[r2SCAN+U] MnTcI3Br3 (P1): atomic volume = 35.5 Å^3/atom
[HSE06] RbAu3Se2 (P-3m1): atomic volume = 32.1 Å^3/atom; vs experimental value: volume = 28.17 Å³/atom (diffraction)
[r2SCAN] GdHg3In4 (I4/mmm): atomic volume = 24.9 Å^3/atom
[r2SCAN+rVV10] NbC10F5 (Cmmm): atomic volume = 15.1 Å^3/atom
[PBE] BaEr2O4 (Fd-3m): atomic volume = 17.4 Å^3/atom
[r2SCAN] SrRu2Si2 (I4/mmm), no spin: atomic volume = 18.4 Å^3/atom
[r2SCAN] CrBe2C2 (P6_3/mmc), ISPIN = 1: atomic volume = 7.3 Å^3/atom
[r2SCAN+U] KFeBO4 (P2_1/c): atomic volume = 15.4 Å^3/atom
[r2SCAN+U] KV3O5 (P1): atomic volume = 11.9 Å^3/atom
[PBE] schreibersite (Fe2NiP): atomic volume = 11.3 Å^3/atom
[PBE] ZrTi2N3I3 (Pmmn): atomic volume = 24.9 Å^3/atom
[r2SCAN] PbCuF6 (P-1): atomic volume = 13.8 Å^3/atom
[HSE06] famatinite-type Cu3AsSe4: atomic volume = 21.6 Å^3/atom
[r2SCAN] BiAuO2 (C2/c): atomic volume = 19.2 Å^3/atom
[PBE] Ni2CoCl6 (P-31m): atomic volume = 24.0 Å^3/atom
[r2SCAN] Ag3SeF (R3): atomic volume = 20.2 Å^3/atom
[r2SCAN] MnMoN2 (Pca2_1): atomic volume = 10.6 Å^3/atom
[r2SCAN] europium oxide hydroxide (EuO(OH)) (Pmn2_1): atomic volume = 11.6 Å^3/atom
[r2SCAN] CsNaAs2O6 (P1): atomic volume = 18.8 Å^3/atom
[r2SCAN] manganese(II) telluride (MnTe) (P-3m1): atomic volume = 31.6 Å^3/atom; vs experimental value: MnTe (P63/mmc): volume = 25.70 Å³/atom (300 K, diffraction)
[r2SCAN] Lu2B4O8(C2O4) (C2): atomic volume = 11.7 Å^3/atom
[r2SCAN] Th2Co9Ni8 (C2/m): atomic volume = 12.8 Å^3/atom
[PBE] α-elemental boron (R-3m): atomic volume = 7.2 Å^3/atom; vs experimental value: volume = 7.32 Å³/atom (diffraction)
[r2SCAN+rVV10] ordered Hg0.75Cd0.25Te (Amm2): atomic volume = 36.6 Å^3/atom
[r2SCAN+U] Cu2MnCl4 (I-4): atomic volume = 26.0 Å^3/atom
[PBE] Ti2NbAl (Fm-3m): atomic volume = 16.9 Å^3/atom
[r2SCAN] Ti3Fe2H2 (I4/mmm): atomic volume = 10.3 Å^3/atom
[r2SCAN+U] Cs2FeO(PO4) (Ama2): atomic volume = 19.8 Å^3/atom
[PBE] NaGdPb (P6_3/mmc): atomic volume = 28.6 Å^3/atom
[r2SCAN+U] cesium trichlorocobaltate(II) (CsCoCl3) (P6_3/mmc): atomic volume = 27.6 Å^3/atom; vs experimental value: volume = 27.09 Å³/atom (diffraction)
[r2SCAN+U] ferrous oxide (FeO) (I4_1/acd): atomic volume = 12.0 Å^3/atom; vs experimental value: FeO (R-3m): volume = 10.07 Å³/atom (8 K, diffraction)
[r2SCANh] Cr2F9 (P1): atomic volume = 12.6 Å^3/atom